## tetragonal ScGaAl₂N₄ [P4̄2m, tetragonal], -1.5% [001] uniaxial strain
AM05 results
cell volume per atom: 12 Å^3/atom

## tetragonal Mg₂Zr₂Zn [I4/mmm, tetragonal]
WC results
cell volume per atom: 20 Å^3/atom

## rhombohedral LuCuO₂ [R3̄m, rhombohedral], biaxial ε_∥ = -1%, (101̄0) plane
BLYP results
cell volume per atom: 15 Å^3/atom

## wurtzite InAs [P6₃mc, hexagonal]
HSE06 results
cell volume per atom: 28 Å^3/atom
observed: InAs (F-43m): volume 27.79 Å³/atom (diffraction)

## monoclinic BaMnSO [P2₁/m, monoclinic], biaxial ε_∥ = +2%, (010) plane
HSE06 results
cell volume per atom: 21 Å^3/atom

## tetragonal Co₂NbSi₃ [P4̄m2, tetragonal]
PBEsol results
cell volume per atom: 14 Å^3/atom

## trigonal Zn₃Ga₃Te₂SeI₃ [P31m, trigonal]
optB88-vdW results
cell volume per atom: 31 Å^3/atom

## trigonal Al₂B₂P₃As [P3m1, trigonal]
AM05 results
cell volume per atom: 16 Å^3/atom

## monoclinic Sn₂Ge₃Se₂S₃ [Cm, monoclinic]
PBEsol results
cell volume per atom: 22 Å^3/atom

## trigonal CdHgZn₄Se₆ [P3m1, trigonal]
HSE06 results
cell volume per atom: 25 Å^3/atom

## orthorhombic La₂RhC [Immm, orthorhombic]
MACE-MPA-0 (machine-learned potential) results
cell volume per atom: 26 Å^3/atom

## rhombohedral KCO₃ [R3̄c, rhombohedral]
TM results
cell volume per atom: 17 Å^3/atom
observed: KCO3 (P21/c): volume 15.44 Å³/atom (diffraction)